DFT results

r2SCAN+rVV10 run on tetragonal calcium osmium silicide (CaOs2Si2) [I4/mmm] finished: E_form = -0.57 eV/atom
r2SCAN+rVV10 run on orthorhombic Sn2SeBr2 [Pmn21] finished: E_form = -0.60 eV/atom
DFT (r2SCAN) run on hexagonal WSc2C2N [P63/mmc] finished: E_form = -1.02 eV/atom
DFT (r2SCAN) run on rhombohedral strontium bismuth telluride (SrBi7Te2) [R-3m] finished: E_form = -0.31 eV/atom
HSE06+D3 run on orthorhombic sodium magnesium arsenide (NaMgAs) [Pnma] finished: E_form = -0.79 eV/atom
DFT (r2SCAN) run on SrBe2N2 [I4/mcm] finished: E_form = -1.22 eV/atom
DFT (r2SCAN) run on CsCl-type AgF finished: E_form = -1.15 eV/atom [measured: AgF (Fm-3m): formation enthalpy -204.6 kJ/mol, or -1.06 eV/atom (298 K)]
r2SCAN+D4 run on rhombohedral bismuth chloride (BiCl3) [R32] finished: E_form = -1.19 eV/atom [measured: BiCl3 (phase not stated): formation enthalpy -379.1 kJ/mol, or -0.9823 eV/atom (298 K)]
r2SCAN+rVV10 run on KIBrCl [C2/m] finished: E_form = -1.15 eV/atom
r2SCAN+rVV10 run on rhombohedral tin niobium oxide (SnNb2O6) [R3m] finished: E_form = -2.54 eV/atom
DFT (r2SCAN) run on trigonal ZnYPS [P3m1] finished: E_form = -1.43 eV/atom
DFT-PBE run on rhombohedral thallium silver telluride (TlAgTe2) [R-3m] finished: E_form = -0.08 eV/atom [measured: TlAgTe2 (I-4m2): formation enthalpy -71.51 kJ/mol (298 K, EMF)]